Computed values

Task: estimate the DFT-PBEsol result for Rb4Au4SeS3 [No. 44].
Answer: mean electronic dielectric constant ε_∞ 4.686 and long-wavelength refractive index n_∞ averaged over polarisation directions 2.165

Q: What does DFT-PBEsol give for La2AuZn [No. 6]?
A: The enthalpy of formation is -0.50 eV/atom.

Q: What does DFT (r2SCAN) give for Fr2TlInBr6 [No. 225]?
A: The volume per atom is 39.7 Å³/atom.

Q: What does DFT-PBEsol give for RhCuAl4 [No. 124] (remark: without LO-TO splitting)?
A: The ω_max(Γ) is 367 cm⁻¹.

Q: What does DFT-PBEsol give for K2Pt3Se4 [No. 69]?
A: The wavenumber of the lowest-lying optical phonon at the Brillouin zone centre (negative if imaginary) is 48.80 cm⁻¹.

Q: What does DFT (r2SCAN) give for PdTeSe [No. 11]?
A: The density of electronic states g(E) within roughly 0.2 eV on either side of the Fermi level is 0.418 states/eV per atom, the polarization-averaged intraband plasma energy is 4.514 eV, the orientation-averaged ρλ product is 16.54 10⁻¹⁶ Ω m² and the energy difference ΔE with respect to the P3m1 phase is 7.33 meV per atom.

As measured, unstrained SrCl2 (Fm-3m) has a band gap of 7.5 eV.
Task: estimate the DFT-PBEsol result for fluorite-type strontium dichloride (-1.5% biaxial strain parallel to (001)).
Answer: calculated minimum direct band gap 5.265 eV

Task: estimate the MACE-MPA-0 (machine-learned potential) result for InAlBAs3 [No. 156].
Answer: bulk elastic modulus 69 GPa

Task: estimate the DFT (r2SCAN) result for ZrTi7N4 [No. 44].
Answer: volume per atom 12.8 Å³/atom

Q: What does PBEsol+D3 give for K2NaLiZn2Te4 [No. 21]?
A: The calculated band-gap energy is 1.26 eV.

Task: estimate the DFT (r2SCAN) result for Cd2HgZn2Se5 [R3m].
Answer: volume per atom 26.5 Å³/atom

Q: What does DFT (r2SCAN) give for Ba3Hf3Sb5P [No. 8]?
A: The calculated band-gap energy is 0.00 eV.

Q: What does MS-B86bl give for YZr2N3 [No. 139] (-1% biaxial strain parallel to (001))?
A: The volume per atom is 12.7 Å³/atom.

Task: estimate the SCAN result for LiY2AuO2Te2 [P-4m2] (+2.4% uniaxial strain along [100]).
Answer: ΔE vs. the undeformed cell 4.231 meV per atom and σ_uniaxial (tensile > 0) 2.755 GPa

Q: What does r2SCANh give for NdHI2 [No. 194] (remark: doubtful: the run may have ended in a false, metastable or unconverged electronic or spin state)?
A: The calculated band-gap energy is 2.18 eV.

Task: estimate the DFT (r2SCAN) result for Mg2Y2LuIn [No. 164] (+0.75% biaxial strain parallel to (0001)).
Answer: (0001) out-of-plane strain -0.177 %

Q: What does DFT (LDA) give for Ca4PBiBr2 [No. 10]?
A: The calculated band-gap energy is 0.58 eV.

Q: What does r2SCAN+D3(BJ) give for Bi2SeSTe [No. 8]?
A: The volume per atom is 29.8 Å³/atom.

Q: What does DFT (r2SCAN) give for Sc2RuIr [P4/mmm]?
A: The enthalpy of formation is -0.89 eV/atom.

Task: estimate the hybrid DFT (HSE06) result for Sc3W2Se [Immm].
Answer: enthalpy of formation 0.23 eV/atom

Q: What does DFT (r2SCAN) give for In5GaP4Sb2 [No. 21] ([010] axis strained by +1%, remaining dimensions unchanged) (remark: without LO-TO splitting)?
A: The ω_max(Γ) is 323 cm⁻¹.

In experiments on unstrained CuSiO3 (R-3), the volume is 15.50 Å³/atom (diffraction).
Q: What does r2SCAN+D3(BJ) give for CuSiO3 [Pmma] (+1.5% uniaxial strain along [010]) (remark: not the ground state)?
A: The volume per atom is 11.3 Å³/atom.

Task: estimate the SevenNet-0 (machine-learned potential) result for Nb2Ru [Fmmm].
Answer: volume per atom 17.0 Å³/atom

Task: estimate the DFT-PBEsol result for V2AgPd5 [No. 139] (remark: not the ground state).
Answer: volume per atom 14.4 Å³/atom

Q: What does PET-OMAD-S+D3(BJ) (machine-learned potential) give for Ga5PAs4 [No. 119] (cell parameters taken from In5PAs4) (remark: without LO-TO splitting)?
A: The ω_max(Γ) is 283 cm⁻¹.

Q: What does DFT-PBEsol give for NaMgSb [F-43m]?
A: The C44 is 20.77 GPa, the Poisson's ratio ν_H in the Hill approximation is 0.244, the polycrystalline longitudinal sound velocity is 4.271 km s⁻¹, the polycrystalline transverse sound velocity is 2.485 km s⁻¹ and the Debye temperature from elastic constants is 271.6 K.

Task: estimate the DFT-PBEsol result for wurtzite beryllium selenide (-1.5% biaxial strain parallel to (11-20)).
Answer: ΔE vs. the undeformed cell 5.067 meV per atom and mean in-plane stress (negative in compression) -2.778 GPa

Q: What does DFT-PBEsol give for MgCdZnSe3 [No. 156] (remark: doubtful)?
A: The mean electronic dielectric constant ε_∞ is 6.633 and the long-wavelength refractive index n_∞ averaged over polarisation directions is 2.575.

Task: estimate the DFT-PBEsol result for MgPbSn4Se5S [No. 6].
Answer: calculated band-gap energy 0.00 eV

Task: estimate the hybrid DFT (HSE06) result for ZnNi2Ga [No. 123] (remark: doubtful: it relaxed to a cell whose proportions differ from the given one's by over 8%; without LO-TO splitting).
Answer: ω_max(Γ) 236 cm⁻¹

Q: What does PET-OMAD-S+D3(BJ) (machine-learned potential) give for CdGaAsS [No. 160]?
A: The enthalpy of formation is -0.47 eV/atom.

Task: estimate the DFT (r2SCAN) result for ScHgZnAl [No. 216].
Answer: density ρ 7.740 g/cm^3, ⟨d_NN⟩ 2.866 Å, unit-cell parameter a 6.619 Å and mean distance d_avg of the 8 nearest atoms from the Hg site 2.866 Å